Calculated properties

| Compound | Space group | System | Theory | Remark | Result | measured |
|---|---|---|---|---|---|---|
| Nb8Ta3 | C2/m, No. 12 | neutral niobium vacancy (next to 4 Nb and 4 Ta), tantalum-rich, 33 atoms/cell | r²SCAN+SOC | doubtful: it includes the strain energy of another functional's geometry | formation energy E_f 3.02 eV | - |
| WTi | Cmme, No. 67 | (110) facet, 7.7 Å thick film | DFT-r2SCAN | - | calculated band gap 0.00 eV | - |
| ordered Sn0.5Ge0.5 | P63mc, No. 186 | (10-10) facet, film thickness: 7.5 Å, termination: H | DFT-r2SCAN | - | centre-to-centre vertical distance between the film's highest and lowest atoms other than hydrogen 6.131 Å; shortest distance between non-H atoms 2.632 Å | - |
| CuSiO3 | Pmma, No. 51 | substitutional carbon on the oxygen site (2-fold site), 1 in every 24 substituted | r²SCAN+D3(BJ) | not the ground state | substitutional energy 7.42 eV | - |
| NiY2N2 | I4/mmm, No. 139 | - | DFT-HSE06 | - | calculated band gap 0.00 eV | - |
| In3PAs2 | Imm2, No. 44 | (100) facet, 8.5 Å thick film | DFT-r2SCAN | - | calculated lowest direct bandgap 1.307 eV | bulk In3PAs2 (alloy, F-43m): band gap = 0.7 eV (0 K, transmission edge and photoluminescence) |
| SiSe2 | P21/c, No. 14 | substitutional iridium on the silicon site (site 2 of 2), 1 in every 8 substituted | BEEF-vdW | - | highest spin moment of any atom 0.466 μ_B | - |
| TiGe | Cmcm, No. 63 | (001) facet, 16.5 Å thick film | optB86b-vdW | doubtful: it includes the strain energy of another functional's geometry | surface energy σ 1.68 J m-2 | - |
| In7GeN6As2 | P1 | close pair | DFT-r2SCAN | - | shortest Ge···Ge pair distance d_min 3.806 Å | - |
| Rh3Pd | P4/mmm | - | DFT-r2SCAN | - | ΔE_f 0.05 eV/atom | - |
| BiIn2Pt9 | P4/mmm, No. 123 | neutral antisite bismuth on the indium sublattice, 24-atom cell, μ_i = μ_i(pure element) | MACE-MPA-0 (machine-learned potential) | - | formation energy E_f 1.45 eV | - |
| Ni2RhNb | Pmmn, No. 59 | (100) facet, 8.5 Å thick film | DFT-PBEsol | - | surface energy σ 2.51 J m-2 | - |
| MoPt2 | C2/m | - | DFT-r2SCAN | - | near-Fermi-level density of states (DOS, window half-width ≈ 0.4 eV) 0.573 states/eV per atom | - |
| ordered ZnSe0.5Te0.5 | I-42d, No. 122 | (110) facet, 14.5 Å thick film | DFT-HSE06 | - | mean nearest-neighbor separation 2.492 Å; film thickness measured between the outermost atomic centers 13.05 Å; smallest interatomic separation 2.390 Å | - |
| Al8Ni4CoMn3 | I4/mmm, No. 139 | - | DFT-PBEsol | - | ΔE_f -0.50 eV/atom | - |
| As2Se3 | C2/m, No. 12 | - | r²SCAN+rVV10 | - | unit-cell edge length a 13.68 Å; unit-cell parameter b 3.732 Å; c 9.501 Å | a = 13.37, b = 3.73, c = 9.31 Å (powder, diffraction, on the paper's own axes) |